Computed values

formula, space group, system, method, result, experiment
tetragonal Sr₂ZnN₂, "I4/mmm, #139", (001) plane strained biaxially by +1.5%, PET-MAD-S 1.6 (machine-learned potential), cell volume per atom 19.4 Å³/atom, unstrained Sr2ZnN2 (I4/mmm): volume 19.24 Å³/atom (diffraction)
trigonal HgZnS₂, "P3m1, #156", -, Stillinger-Weber (force field), cell volume per atom 22.3 Å³/atom, -
cubic magnesium stannide, -, under an applied pressure of 0.5 GPa, DFT (LDA), calculated energy gap 0.00 eV, "Mg2Sn (antifluorite, Fm-3m) at ambient pressure: band gap 0.35 eV"
D022 titanium trialuminide, "I4/mmm, #139", -, DFT (r2SCAN), "density of electronic states g(E) within roughly 0.2 eV on either side of the Fermi level 0.409 states/eV per atom; average v_F 4.958 10⁵ m/s; direction-averaged Drude plasma frequency 4.382 eV; ω_p (basal plane) 4.535 eV; Drude plasma energy ħω_p along the c axis 4.059 eV; product of resistivity and electron mean free path, averaged over directions 14.52 10⁻¹⁶ Ω m²", -